DFT results

With PBE, we obtain for In3B2P3Sb2 (space group R3m, No. 160) (4 GPa) a volume of 21.2 Å³ per atom.

Calculations on AlSb (space group F-43m) (+1.5% biaxial strain in the (001) plane) with SevenNet-0 (machine-learned potential) yield a volume of 30.6 Å³ per atom. When unstrained AlSb (F-43m) is measured, the volume is 28.86 Å³/atom (diffraction).

Calculations on TiAs (space group Fm-3m) with r²SCAN yield a volume of 17.3 Å³ per atom.

With PBE, we obtain for SnGe2SiS5 (space group Cm, No. 8) a volume of 22.4 Å³ per atom.

Calculations on half-Heusler ScNiSb (space group F-43m, No. 216) with PBEsol yield a volume of 18.2 Å³ per atom.

With PET-OMat-S (machine-learned potential), we obtain for 21R-silicon carbide (under biaxial strain of +3.6% in the (0001) plane) a volume of 11.2 Å³ per atom. In the lab, unstrained SiC (P3m1) shows a volume of 10.35 Å³/atom (diffraction).

Calculations on AlGaNAs (space group Cm) with PET-OMat-S (machine-learned potential) yield a volume of 16.8 Å³ per atom.

Calculations on BaAl2HfO6 (space group R32, No. 155) (6 GPa) with MACE-MPA-0 (machine-learned potential) yield a volume of 10.9 Å³ per atom.

With PBEsol, we obtain for ordered W0.75Mo0.25C (space group Imm2, No. 44) (uniaxially strained by +0.75% along [100]) a volume of 10.3 Å³ per atom.

Calculations on orthorhombic ZnGeN2 (space group Pna21) (-1% biaxial strain in the (001) plane) with MACE-MPA-0 (machine-learned potential) yield a volume of 11.7 Å³ per atom. When unstrained ZnGeN2 (Pna21) is measured, the volume is 11.40 Å³/atom (diffraction).

With PET-OMat-S (machine-learned potential), we obtain for cobalt disilicide (space group I4/mmm, No. 139) a volume of 12.1 Å³ per atom. In experiments on CoSi2 (Fm-3m), the volume is 12.87 Å³/atom (diffraction).

Calculations on copper(II) selenide (space group P4_2/mmc, No. 131) with PET-OMAD-S (machine-learned potential) yield a volume of 20.1 Å³ per atom. Experimentally, CuSe (P63/mmc) has a volume of 19.31 Å³/atom (diffraction).

Calculations on Rb2SnPbI6 (space group P4/mmm) with PBEsol yield a volume of 47.4 Å³ per atom.

With MACE-MPA-0 (machine-learned potential), we obtain for SrZnHf2O6 (space group P4/mmm, No. 123) a volume of 13.9 Å³ per atom.

With PBE, we obtain for filled skutterudite LaOs4Sb12 (4 GPa) a volume of 23.7 Å³ per atom.

With PBEsol, we obtain for tin disulfide (space group Fd-3m, No. 227) (under biaxial strain of +1% in the (001) plane) a volume of 24.3 Å³ per atom.

With rigid-ion Morse (force field), we obtain for GeZr2O6 (space group C2) (remark: doubtful: it relaxed to a cell whose proportions differ from the given one's by over 8%) a volume of 17.5 Å³ per atom.

Calculations on YGe2SbTe5 (space group P3m1, No. 156) (uniaxially strained by +1.6% along [0001]) with rev-vdW-DF2 yield a volume of 30.5 Å³ per atom.

With PBE, we obtain for TiSiC2 (space group P63mc) a volume of 11.8 Å³ per atom.

Calculations on TaNbCN (space group P3m1, No. 156) (under biaxial strain of +1.2% in the (0001) plane) with PET-OMAD-S (machine-learned potential) yield a volume of 13.5 Å³ per atom.

Calculations on TaW2Mo (space group F-43m) with PBEsol yield a volume of 16.0 Å³ per atom.

Calculations on murashkoite (iron monophosphide) with MACE-MPA-0 (machine-learned potential) yield a volume of 10.6 Å³ per atom. As measured, it has a volume of 11.80 Å³/atom (diffraction).

With PBE, we obtain for WZ indium arsenide (under biaxial strain of -4.5% in the (0001) plane) a volume of 27.7 Å³ per atom. Measurements on unstrained InAs (F-43m) find a volume of 27.79 Å³/atom (diffraction).

With PET-OMat-S (machine-learned potential), we obtain for ordered PbS0.2Se0.8 (space group Immm, No. 71) (uniaxially strained by +2.4% along [001]) a volume of 29.7 Å³ per atom.